crystal, space group, functional, static dielectric constant, expt.
Ca₅VO₆, C2/m, "r2SCAN, with HSE06's ε∞", 13, -
GaAlSb₂, I4̄2d, HSEsol, 13, -
triclinic strontium pyrovanadate, -, r²SCAN, 10, -
Hf₂ON₂, P1, HSE, 23, -
Sc₂Ti₂O₇, P1̄, r2SCANh, 34, -
ZnScGaO₄, R3m, r²SCAN, 14, -
BaSi2O5, C2/c, r2SCAN0, 8, "BaSi2O5 (Pnma): static permittivity 6.7 (polycrystal, 92% dense, Hakki-Coleman resonator)"
KGeIO₆, P312, HSE, 7, -